DFT results

MgZnO2 (P3m1), +3% uniaxial strain along [0001] | vdW-DF-C09 | E_strain: 2.851 meV atom⁻¹ | uniaxial stress σ (positive in tension): 2.919 GPa
SrZnS2 (R-3m) | DFT-PBE | mean atomic volume: 21.8 Å³/atom
TaRuCoAl (P4mm) | DFT-PBE | formation energy: -0.48 eV atom⁻¹
Cd3ZnSe4 (Cm), +1% biaxial strain in the (010) plane | HSE06@PBE | calculated direct gap Eg,dir: 1.468 eV
Mg4SnGe (P4/mmm) | DFT-PBEsol | bulk modulus B: 48 GPa
PbBi2Se4, 2D sheet | WC | valence band maximum below the vacuum level: 6.05 eV
GaSc3O6 (R3), +1% biaxial strain in the (0001) plane | DFT-HSE06 | calculated direct gap Eg,dir: 6.147 eV
FePd (Pm-3m) | rev-vdW-DF2 (remark: not the ground state; without LO-TO splitting) | top zone-centre optical mode: 173 cm-1
Hf3N2O3 (Cmcm), at 8 GPa | DFT-PBE | maximum distance from Hf to its first-shell neighbors: 2.274 angstrom | volume change: -3.928 %
W2V2SeTe7 (Pm) | optB88-vdW | electronic DOS in a window of about ±0.4 eV centered on the Fermi energy: 0.514 states/eV per atom
CdMg7 (P-6m2) | DFT-PBEsol (remark: doubtful) | electronic DOS in a window of about ±0.2 eV centered on the Fermi energy: 0.324 states/eV per atom
YSc4N5 (I4/m) | PET-OMat-S (machine-learned potential) (remark: without LO-TO splitting) | top zone-centre optical mode: 553 cm-1
InVP2I2 (Pm) | PBE+D3(BJ) | formation energy: -0.17 eV atom⁻¹
thortveitite-type Mg2As2O7, +3% biaxial strain in the (010) plane | DFT-PBE | a-axis length: 6.847 angstrom | b: 8.425 angstrom | lattice parameter c: 4.974 angstrom | crystal density: 3.696 g/cm³ | mean distance to the closest neighbouring atom: 1.775 angstrom | shortest O–X distance (X in the first shell): 1.697 angstrom; vs measured: Mg2As2O7 (C2/m): a = 6.567, b = 8.524, c = 4.739 Å (X-ray diffraction, on the paper's own axes); unstrained Mg2As2O7 (thortveitite type, C2/m): density 3.982 g/cm³ (directly measured density)
KBi2 (Fd-3m), +3.6% biaxial strain in the (001) plane, other dimensions held | DFT-r2SCAN (remark: doubtful) | electronic DOS in a window of about ±0.2 eV centered on the Fermi energy: 0.617 states/eV per atom
Co3NiSiSn (P3m1) | DFT (LDA) | electronic DOS in a window of about ±0.2 eV centered on the Fermi energy: 1.003 states/eV per atom | largest atomic spin magnetic moment: 0.000 μB